PET-OMAD-S (machine-learned potential) run on ordered Ta₀.₅Nb₀.₅P (P6̄) (remark: without LO-TO splitting) finished: highest phonon wavenumber at q = 0 (without LO–TO splitting) = 420 cm⁻¹
BLYP run on KS₂Sb (C2/c) finished: calculated VBM–CBM gap = 1.60 eV [measured: band gap 1.67 eV (polycrystal, 300 K, database entry flagged as not calculated)]
PBEsol run on HfO₅W (I4mm), under an applied pressure of 8 GPa finished: volume per atom = 18.1 Å^3/atom
PBE0@PBE run on AlIn₂P₂Sb (Imm2), +2% strain along the [001] axis, no transverse cell relaxation finished: calculated VBM–CBM gap = 1.44 eV
PBEsol run on GaN₃ScY (Imm2) finished: orientationally averaged effective hole mass (harmonic average) = 0.564 m_0
r2SCAN run on PtZr₃ (P6₃/mmc) finished: mean density of states in a window of roughly ±0.2 eV centred on E_F = 1.000 states/eV per atom
r2SCAN run on NbSi₄W (Amm2), (010) in-plane biaxial strain of +1.2% finished: a = 4.097 angstrom, cell parameter along the b axis = 3.275 angstrom, lattice constant c = 12.93 angstrom, D_calc = 7.448 g/cm³, average nearest-neighbor distance = 2.606 angstrom, shortest Si nearest-neighbour distance = 2.573 angstrom
PBE+D3(BJ) run on Mo₃NbSe₈ (Pmm2), (001) in-plane biaxial strain of -2.25% (remark: doubtful) finished: mean density of states in a window of roughly ±0.4 eV centred on E_F = 0.274 states/eV per atom
PBE+D3 run on BaS₂ (I4/mmm) finished: orientationally averaged effective hole mass (harmonic average) = 1.267 m_0
PBE run on WSeTe, sheet (remark: without LO-TO splitting) finished: highest phonon wavenumber at q = 0 (without LO–TO splitting) = 273 cm⁻¹
r2SCAN run on CHfNV (P4/mmm) (remark: doubtful) finished: magnetization M = 0.40 μB/atom
PBEsol run on CoFeO₂ (P3m1), +1.5% uniaxial deformation along [0001] (remark: doubtful) finished: mean transverse strain ε_trans = -0.581 %
SevenNet-l3i5+D3(BJ) (machine-learned potential) run on β-N₄Si₃, initial structure: P63 finished: volume per atom = 10.4 Å^3/atom [measured: volume 10.39 Å³/atom (150 K, diffraction)]
r2SCAN+D3(BJ) run on W4Se7Te (Pm), -1.6% biaxial strain in the (001) plane finished: energy difference ΔE with respect to the unstrained lattice = 8.090 meV per atom, mean in-plane stress σ_∥ (positive = tensile) = -3.859 GPa
MACE-MPA-0 (machine-learned potential) run on CdMgO₄Zn₂ (P3m1) finished: bulk modulus = 110 GPa
MACE-MPA-0 (machine-learned potential) run on TaSnS4 (P-3m1) (remark: doubtful: it includes the strain energy of another functional's geometry) finished: formation energy = -0.54 eV/atom
LDA run on BaSiCS, sheet, on the lattice of PbSiCS finished: calculated VBM–CBM gap = 0.20 eV
PBEsol run on AlGaInO₆Sc (Cm), (001) in-plane biaxial strain of +2.4% finished: energy difference ΔE with respect to the unstrained lattice = 11.88 meV per atom, mean in-plane stress σ_∥ (positive = tensile) = 6.831 GPa
MACE-MPA-0 (machine-learned potential) run on YSc3InN5 (Imm2), at 5 GPa finished: volume per atom = 12.1 Å^3/atom
PBEsol run on bcc Au finished: D_calc = 19.23 g/cm³, average nearest-neighbor distance = 2.806 angstrom, a = 3.240 angstrom, mean Au-site bond distance (CN = 8) = 2.806 angstrom [measured: Au (fc cubic, Fm-3m): density 19.3 g/cm³ (293 K)]
RPBE run on CdZnO2 (Pmc21) finished: volume per atom = 14.9 Å^3/atom
PBEsol run on GaIn₅N₆ (P3m1) finished: D_calc = 6.798 g/cm³, average nearest-neighbor distance = 2.100 angstrom, a = 3.479 angstrom, lattice constant c = 16.96 angstrom, mean In-site bond distance (CN = 4) = 2.145 angstrom
PBEsol run on MoN₂Nb (P3̄m1), (0001) in-plane biaxial strain of -3% finished: strain along the (0001) plane normal = 2.391 %
PBE run on AlBi₂FeO₆ (R3̄), (0001) in-plane biaxial strain of -2% finished: magnetization M = 0.50 μB/atom